How well do first-principles methods describe C4H4CoN2O6V2 (C2/c)?

### Volume
| source | value | notes |
|---|---|---|
| experiment | 10.98 Å³/atom | 293 K, diffraction |
| r2SCAN+rVV10 | 10.64 Å³/atom | calculated |